DFT results

* monoclinic C<sub>6</sub>H<sub>18</sub>Si<sub>2</sub>Se (space group C2/c): SG4 (remark: doubtful: it includes the strain energy of another functional's geometry) formation energy from the elements -0.2 eV/atom
* triclinic C<sub>10</sub>H<sub>15</sub>N<sub>3</sub>O<sub>8</sub> (space group P1): RS-DDH computed energy band gap 7.8 eV
* monoclinic ScMnCl<sub>5</sub> (space group C2/c): DFT-HSE06 computed energy band gap 4.6 eV
* rhombohedral ordered Cd<sub>0.25</sub>Zn<sub>0.75</sub>O (space group R-3m): SevenNet-l3i5 (machine-learned potential) volume per atom 11 Å³/atom
* cubic FeCoAl<sub>4</sub>O<sub>8</sub> (space group F-43m): MACE-MPA-0 (machine-learned potential) (remark: not the ground state) bulk modulus B<sub>0</sub> 188 GPa
* cubic LaLuMn<sub>2</sub>Al<sub>6</sub> (space group Fm-3m): DFT (LDA) electronic DOS in a window of about ±0.2 eV centered on the Fermi energy 0.372 states/eV per atom, G<sub>VRH</sub> 52.08 GPa, aggregate Young's modulus Y (VRH) 132.8 GPa, elastic stiffness c11 256.2 GPa, elastic stiffness c12 19.52 GPa, elastic stiffness c44 27.85 GPa
* cubic Sc<sub>3</sub>TlO (space group Pm-3m): LAK volume per atom 18 Å³/atom
* orthorhombic barium titanate (BaTiO<sub>3</sub>) (space group Amm2), shear strain of +1.8% between the [001] and [010] directions: DFT-PBEsol CBM effective mass 0.66 m_0; vs observed: unstrained BaTiO3 (phase not stated): electron mass = 10 m_e (smallest effective mass, slightly oxygen-deficient)
* monoclinic PbBi<sub>2</sub>Te<sub>2</sub>Se<sub>2</sub> (space group P2/m), ε_[100] = +3%, uniaxial: r2SCAN+rVV10 volume per atom 32 Å³/atom
* cubic selenium dioxide (SeO<sub>2</sub>) (space group Fm-3m): r2SCAN+D3(BJ) volume per atom 11 Å³/atom; vs observed: SeO2 (P42/mbc): volume = 14.58 Å³/atom (139 K, diffraction)
* monoclinic Mg<sub>2</sub>ZnGeO<sub>4</sub> (space group C2/m): DFT (LDA) (remark: doubtful: it includes the strain energy of another functional's geometry) formation energy from the elements -2.1 eV/atom
* cotunnite HfO2 (space group Pnma), +2% uniaxial strain along [010], other dimensions held: DFT-PBEsol median optical transition energy 8.651 eV, strain energy 4.070 meV per atom, uniaxial stress (tension positive) 6.995 GPa
* orthorhombic FeRu<sub>4</sub>CoAl<sub>6</sub> (space group Amm2): DFT-PBEsol (remark: not the ground state) computed energy band gap 0.0 eV
* tetragonal NiSiP<sub>2</sub> (space group P-4m2): MACE-MPA-0 (machine-learned potential) formation energy from the elements -0.3 eV/atom
* monoclinic SnSTe (space group P2/m): DFT (LDA) formation energy from the elements -0.3 eV/atom
* cubic Pb<sub>7</sub>SnS<sub>8</sub> (space group Fm-3m): DFT-r2SCAN volume per atom 26 Å³/atom